First-principles data

According to LDA, GePb$_{2}$ (I$\bar{4}$m2, no. 119) has an electronic density of states near the Fermi level (within about 0.2 eV) of 0.178 states/eV per atom, a G$_{VRH}$ of 19.80 GPa, a polycrystalline Young's modulus (Hill) of 51.36 GPa, an elastic modulus C$_{11}$ of 71.56 GPa, an elastic modulus C$_{12}$ of 22.22 GPa and an elastic modulus C$_{13}$ of 33.13 GPa. At the WC level, HfVO4 (R-3m) shows an electronic density of states near the Fermi level (within about 0.2 eV) of 0.514 states/eV per atom, a degree of spin polarisation around E$_{F}$ of 100 % and a largest atomic spin magnetic moment of 0.998 μ_B. At the PW91 level, Ba2SbTaO6 (P4/mmm) shows an electronic density of states near the Fermi level (within about 0.2 eV) of 0.097 states/eV per atom. At the r2SCAN level, SrPd$_{2}$BiP (I4mm, no. 107) shows an electronic density of states near the Fermi level (within about 0.2 eV) of 0.424 states/eV per atom. According to PBE, Ba$_{2}$Pd$_{4}$PAs$_{3}$ (P4mm, no. 99) (+1% equibiaxial strain in (110)) (remark: doubtful) has an electronic density of states near the Fermi level (within about 0.2 eV) of 0.415 states/eV per atom and a strain energy E$_{s}$ of 0.777 meV per atom. According to RPBE, a 2D sheet of SnMoSe$_{4}$ has an electronic density of states near the Fermi level (within about 0.2 eV) of 0.341 states/eV per atom. According to r2SCAN, Se (Pm-3m) has an electronic density of states near the Fermi level (within about 0.2 eV) of 0.466 states/eV per atom and a mean magnitude of the group velocity on the Fermi surface of 16.55 10⁵ m/s. At the PBEsol level, Zr$_{2}$FeBiTe$_{2}$ (P$\bar{4}$m2, no. 115) shows an electronic density of states near the Fermi level (within about 0.2 eV) of 0.826 states/eV per atom, a degree of spin polarisation around E$_{F}$ of -17.20 % and a largest atomic spin magnetic moment of 2.430 μ_B. At the PBEsol level, iridium (Ir) shows an electronic density of states near the Fermi level (within about 0.2 eV) of 0.964 states/eV per atom, a mean magnitude of the group velocity on the Fermi surface of 7.569 10⁵ m/s, a ħω_p (directional average) of 10.40 eV and a mean ρ$_{0}$ × λ over crystal directions of 3.751 10⁻¹⁶ Ω m². Measurements on Ir (Fm-3m) find a product of resistivity and mean free path of 3.8 10⁻¹⁶ Ω m² (film, 295 K, by Fuchs' model, Fuchs-Sondheimer fit of resistivity against thickness). According to PW91, BeAl$_{2}$CSi (P3m1, no. 156) (under 3 GPa pressure) has an electronic density of states near the Fermi level (within about 0.2 eV) of 0.114 states/eV per atom. According to LAK, GeHg2SnO5 (P3m1) has an electronic density of states near the Fermi level (within about 0.2 eV) of 0.161 states/eV per atom. At the PBEsol level, Ta$_{3}$NiC$_{4}$ (Immm, no. 71) shows an electronic density of states near the Fermi level (within about 0.2 eV) of 0.399 states/eV per atom. At the PBEsol level, CoPtAl$_{2}$ (P4/mmm, no. 123) shows an electronic density of states near the Fermi level (within about 0.2 eV) of 0.360 states/eV per atom, a mean magnitude of the group velocity on the Fermi surface of 6.201 10⁵ m/s, a degree of spin polarisation around E$_{F}$ of 16.09 % and a largest atomic spin magnetic moment of 0.760 μ_B. According to PBE, a 2D sheet of AgGaSSe has an electronic density of states near the Fermi level (within about 0.2 eV) of 0.761 states/eV per atom and an average in-plane Young's modulus of the sheet of 21.47 N/m. According to PBE, PtPdSi$_{2}$ (Pmn2$_{1}$, no. 31) (under uniaxial strain of -1.2% in the [100] direction) has an electronic density of states near the Fermi level (within about 0.2 eV) of 0.249 states/eV per atom, a strain energy E$_{s}$ of 0.880 meV per atom and a uniaxial stress σ (positive in tension) of -1.457 GPa. According to PBE, PbSi$_{4}$Ge$_{5}$ (I$\bar{4}$m2, no. 119) (-2% equibiaxial strain in (001)) has an electronic density of states near the Fermi level (within about 0.2 eV) of 0.125 states/eV per atom, a strain energy E$_{s}$ of 7.447 meV per atom and a mean in-plane stress (negative in compression) of -2.424 GPa. At the PW91+U level, BaCuF$_{2}$Cl$_{2}$ (R$\bar{3}$m, no. 166) (remark: doubtful) shows an electronic density of states near the Fermi level (within about 0.2 eV) of 0.281 states/eV per atom and a degree of spin polarisation around E$_{F}$ of -97.62 %. According to LDA, Ag$_{2}$PNS$_{4}$ (Cm, no. 8) has an electronic density of states near the Fermi level (within about 0.2 eV) of 0.433 states/eV per atom. At the WC level, PbSnHfNbO$_{6}$ (F$\bar{4}$3m, no. 216) shows an electronic density of states near the Fermi level (within about 0.2 eV) of 0.412 states/eV per atom. According to GFN1-xTB (tight binding), TiO (P-62m) has an electronic density of states near the Fermi level (within about 0.2 eV) of 0.564 states/eV per atom and an energy relative to the C2/m phase of 64.41 meV per atom. According to r2SCAN, YRh$_{2}$ (Fd$\bar{3}$m, no. 227) (-2.25% equibiaxial strain in (001)) (remark: doubtful: the k-mesh, or the interpolation on it, may be too coarse) has an electronic density of states near the Fermi level (within about 0.2 eV) of 0.512 states/eV per atom. At the PBE level, Mn$_{6}$RuPtN$_{2}$ (P4/mmm, no. 123) (-1% equibiaxial strain in (110)) (remark: doubtful) shows an electronic density of states near the Fermi level (within about 0.2 eV) of 0.714 states/eV per atom, a degree of spin polarisation around E$_{F}$ of 12.51 %, a largest atomic spin magnetic moment of 3.180 μ_B, a strain energy E$_{s}$ of 2.240 meV per atom and a mean in-plane stress (negative in compression) of -3.040 GPa. At the r2SCAN level, α-MoSi2 (I4/mmm) (-1.5% biaxial strain in the (110) plane) shows an electronic density of states near the Fermi level (within about 0.2 eV) of 0.069 states/eV per atom. According to PBE+D3(BJ), beta-In2Se3 (R-3m) (+3% biaxial strain in the (0001) plane, other dimensions held) (remark: doubtful) has an electronic density of states near the Fermi level (within about 0.2 eV) of 0.105 states/eV per atom. At the r2SCAN level, KLaSn$_{2}$Se$_{6}$ (P4/mmm, no. 123) (in the unit cell of KLaSn$_{2}$S$_{6}$) (remark: doubtful) shows an electronic density of states near the Fermi level (within about 0.2 eV) of 0.164 states/eV per atom. At the LAK level, MoVF$_{6}$Cl$_{2}$ (Fm$\bar{3}$m, no. 225) (remark: not the ground state) shows an electronic density of states near the Fermi level (within about 0.2 eV) of 1.453 states/eV per atom, a degree of spin polarisation around E$_{F}$ of 15.58 % and a largest atomic spin magnetic moment of 2.304 μ_B. According to PBEsol, Ga$_{2}$NP (P3m1, no. 156) (-3.6% (0001) biaxial strain, out-of-plane dimension fixed) has an electronic density of states near the Fermi level (within about 0.2 eV) of 0.086 states/eV per atom, a strain energy E$_{s}$ of 35.75 meV per atom and a mean in-plane stress (negative in compression) of -11.00 GPa. According to PBE, WMoN$_{2}$ (P6$_{3}$/mmc, no. 194) (under uniaxial strain of -1.5% in the [0001] direction) has an electronic density of states near the Fermi level (within about 0.2 eV) of 0.346 states/eV per atom. According to r2SCAN, MnCoNiPb (F$\bar{4}$3m, no. 216) (in the unit cell of MnCoNiSn) has an electronic density of states near the Fermi level (within about 0.2 eV) of 0.260 states/eV per atom, a mean magnitude of the group velocity on the Fermi surface of 6.730 10⁵ m/s, a degree of spin polarisation around E$_{F}$ of 21.40 % and a largest atomic spin magnetic moment of 3.818 μ_B. At the PW91 level, B2 WMo shows an electronic density of states near the Fermi level (within about 0.2 eV) of 0.525 states/eV per atom. At the LDA level, L12 Au$_{3}$Cu (under uniaxial strain of +2% in the [001] direction) shows an electronic density of states near the Fermi level (within about 0.2 eV) of 0.304 states/eV per atom, a mean magnitude of the group velocity on the Fermi surface of 8.286 10⁵ m/s, a strain energy E$_{s}$ of 1.333 meV per atom and a uniaxial stress σ (positive in tension) of 1.513 GPa. At the AM05+SOC level, PtTaRu$_{2}$ (Fm$\bar{3}$m, no. 225) (in the unit cell of TiTaRu$_{2}$) shows an electronic density of states near the Fermi level (within about 0.2 eV) of 1.358 states/eV per atom and a mean magnitude of the group velocity on the Fermi surface of 2.555 10⁵ m/s.